First-principles data

Within DFT-PBE, InGa2AlO6 (Cm) (+1.6% biaxial strain in the (001) plane) is found to have a calculated smallest direct gap of 2.238 eV. Within HSE06@PBE, Zn2SSe (P3m1) is found to have a calculated smallest direct gap of 2.350 eV. ScInGa₂O₆ (R3) was studied in HSEsol, where its calculated smallest direct gap equals 4.588 eV. Mg₂CdZnO₄ (P4/mmm) (uniaxial strain ε = -2% along [110]) was studied in HSE06@PBE, where its calculated smallest direct gap equals 3.583 eV. Cd₃SnSe₃Te (P3m1) (keeping the Cd₃ZnSe₃Te lattice) was studied in hybrid DFT (HSE06), where its calculated smallest direct gap equals 1.288 eV. Within hybrid DFT (HSE06), ZrSi₃O₈ (C222) is found to have a calculated smallest direct gap of 6.341 eV. Within DFT-PBEsol, Al₄N₃F₃ (C2) (+2% isotropic strain within the (001) plane) is found to have a calculated smallest direct gap of 2.848 eV. LaYO₃ (R3̄c) was studied in hybrid DFT (HSE06), where its calculated smallest direct gap equals 5.787 eV. Within DFT-PBE, KNaPt₄Se₃S₃ (Cm) (-1.6% isotropic strain within the (001) plane) is found to have a calculated smallest direct gap of 1.041 eV. Within DFT (LDA), Mg₂Zn₃O₅ (R3m) is found to have a calculated smallest direct gap of 1.223 eV. In the lab, Zn0.6Mg0.4O (alloy, wurtzite, P63mc) shows an optical gap of 4.35 eV (film, 298 K, approximate, excitonic absorption edge, barrier layers, optical transmittance). Within DFT (LDA), GeBi₄Te₇ (P3̄m1) is found to have a calculated smallest direct gap of 0.354 eV. When it is measured, the band gap is 0.21 eV (electrical resistivity). Within DFT-PBEsol, Ca3WO6 (R-3) (at 8 GPa) is found to have a calculated smallest direct gap of 3.461 eV. Within GW (G0W0@PBE), CuAsPCl (P3m1) is found to have a calculated smallest direct gap of 0.744 eV. GeHfO₄ (P2₁) was studied in DFT (LDA), where its calculated smallest direct gap equals 4.418 eV. rock-salt LiH (+2% isotropic strain within the (001) plane) was studied in DFT-PBEsol, where its calculated smallest direct gap equals 2.708 eV. A freestanding sheet of WSeTe was studied in hybrid DFT (HSE06), where its calculated smallest direct gap equals 1.737 eV. AlN (uniaxial strain ε = -2% along [0001]) was studied in GW (G0W0@LDA), where its calculated smallest direct gap equals 5.673 eV. Measurements on unstrained AlN (hexagonal, P63mc) find a band gap of 6.0 eV. Within PBE+D3(BJ), GeSi₂O₆ (C222) is found to have a calculated smallest direct gap of 4.566 eV. Al₄O₅ (Cmcm) (keeping the Fe₄O₅ lattice) was studied in LDA+U, where its calculated smallest direct gap equals 0.731 eV. In2Ga3AlAs6 (P1) (+2.4% biaxial strain in the (001) plane, other dimensions held) was studied in DFT-PBE (remark: doubtful: the gap is so narrow that the bands may be crossed or inverted), where its calculated smallest direct gap equals 0.058 eV. Mg₂LaTe₃F (P6̄m2) was studied in PBE0@PBE, where its calculated smallest direct gap equals 3.338 eV. Within GW (G0W0@LDA), cubic perovskite AgNbO₃ is found to have a calculated smallest direct gap of 3.100 eV. In experiments on AgNbO3 (Pbcm), the band gap is 2.8 eV (polycrystal, UV-vis absorption). Within HSEsol, rhombohedral Al₄C₃ is found to have a calculated smallest direct gap of 2.898 eV. Within GW (G0W0@PBEsol), Al₄PAs₃ (Amm2) (+2.25% isotropic strain within the (001) plane) is found to have a calculated smallest direct gap of 1.738 eV.